DFT results

With PBE, we obtain for a (11-20)-oriented rhombohedral AlGaNAs surface (R3m, no. 160) (thickness t = 5.3 Å) an average distance from each atom to its closest neighbor of 2.040 angstrom, a height difference between the highest and lowest nuclei in the film of 4.596 angstrom and a smallest interatomic separation of 1.845 angstrom.

With SCAN, we obtain for YGaScInN4 (Pmm2) a calculated band-gap energy of 1.98 eV.

Calculations on a neutral Te vacancy (site 1 of 2) in Ga4Te2SeS (P3m1) (32-atom cell, from the pure elements) with LDA (remark: doubtful: it includes the strain energy of another functional's geometry) yield a defect formation energy of 2.33 eV.

Calculations on hexagonal TiMgB4 (P6/mmm, no. 191) with r2SCAN yield an average DOS within approximately ±0.4 eV of the Fermi level of 0.155 states/eV per atom.

With PBEsol, we obtain for a Si dopant on a N site (Si_N) in tetragonal Ga4NPAs2 (I-4, no. 82) (1-in-4 replacement) a substitution energy of 1.65 eV.

With optB88-vdW, we obtain for a neutral W-on-Se antisite (site 2 of 3) in NbWSSe3 (P3m1) (24-atom cell) an average DOS within approximately ±0.4 eV of the Fermi level of 0.556 states/eV per atom.

With r2SCAN, we obtain for a (110)-oriented chalcopyrite InCuTe2 surface (thickness t = 4.5 Å) a calculated min. direct gap of 1.276 eV. In experiments on bulk InCuTe2 (I-42d), the band gap is 0.95 eV.

Calculations on monoclinic ReMoS4 (Cm, no. 8) with vdW-DF-cx yield a heat of formation of -0.80 eV atom⁻¹.

Calculations on P substituting for S (site 2 of 3) in Sn4S7Se (R3m) (1 in 14) with PW91 (remark: doubtful: it includes the strain energy of another functional's geometry) yield a substitution energy of 2.01 eV.

With PBE+D3(BJ), we obtain for a neutral Te monovacancy (V_Te) in hexagonal NbTaS2Te2 (P-6m2, no. 187) (cell size N_atoms = 24) (remark: doubtful) an average DOS within approximately ±0.4 eV of the Fermi level of 0.651 states/eV per atom.

With SevenNet-l3i5 (machine-learned potential), we obtain for a neutral Lu interstitial in LuBa2Cu3O6 (P4/mmm) (48-atom cell, from the pure elements) a defect formation energy of -1.09 eV.

With HSE06@PBE, we obtain for a neutral S interstitial (S_i) in orthorhombic InS (cell size N_atoms = 32) (remark: doubtful: the k-points may have missed a band edge, or a crossing of bands) a calculated largest energy gap near the Fermi level of 1.939 eV and a calculated energy gap between occupied and unoccupied states of 1.939 eV. Experiment gives undoped InS (orthorhombic, Pnnm) a band gap of 1.9 eV.

With PBE, we obtain for a 2D slab of tetragonal CdTeMoO6 (P-421m, no. 113) (2 layers thick) an IP of 8.31 eV.

With PBE, we obtain for rhombohedral Al4CuRu (R-3m, no. 166) a volume of 16.7 A^3/atom.

With rev-vdW-DF2, we obtain for a (11-20)-oriented rhombohedral PbMgO3 surface (R3c, no. 161) (thickness t = 10.8 Å) an IP of 7.17 eV.

With PBEsol, we obtain for CoIr2Ni5Si8 (Pm) an average DOS within approximately ±0.4 eV of the Fermi level of 0.296 states/eV per atom.